Simulation summary

Formula & Space group & System & Theory & Remark & Result & experiment \\
\hline
Ba2Sr6Ca & C2/m & (100) surface, 12.6 Å film & HSEsol & - & calculated energy band gap 0.0 eV & - \\
Mo$_2$S$_6$Se$_4$W$_3$ & Cm & - & rVV10 & doubtful & m$_e$* 0.67 m_e & - \\
α-O$_5$V$_2$ & - & - & hybrid DFT (HSE06) & doubtful: it relaxed to a cell whose proportions differ from the given one's by over 8% & calculated width of the largest electronic gap close to E$_F$ 3.729 eV; calculated gap between the highest occupied and lowest unoccupied levels 3.729 eV & optical gap = 2.31 eV (powder, diffuse reflectance) \\
GaMoTa$_2$(110) slab & P4/mmm & t$_{film}$ = 4.7 Å & DFT (r2SCAN) & - & average nearest-neighbor distance ⟨d$_{NN}$⟩ 2.656 Å; film thickness measured between the outermost atomic centers 3.218 Å; minimum nearest-neighbour distance 2.587 Å & - \\
N$_2$OSnTi$_4$ & P$\bar{6}$m2 & neutral native N interstitial (N$_{\mathrm{i}}$), simulation box of 32 atoms & r2SCAN+SOC & - & density of states within about 0.4 eV of the Fermi energy 0.464 states/eV per atom & - \\
Cu$_6$MnO$_8$ & I4/mmm & Bi incorporated on the Cu sublattice (Bi$_{\mathrm{Cu}}$), sublattice concentration 1/12 & DFT (PBEsol) & doubtful & energy of substitution 0.0 eV & - \\
MgRh$_4$Zn$_3$(11$\bar{2}$0) slab & R$\bar{3}$m & t$_{film}$ = 10.6 Å & DFT (r2SCAN) & - & vacuum work function 4.7 eV & - \\
PdPt$_5$Zn$_2$ & Pbam & - & DFT (r2SCAN) & - & density of states within about 0.4 eV of the Fermi energy 0.767 states/eV per atom & - \\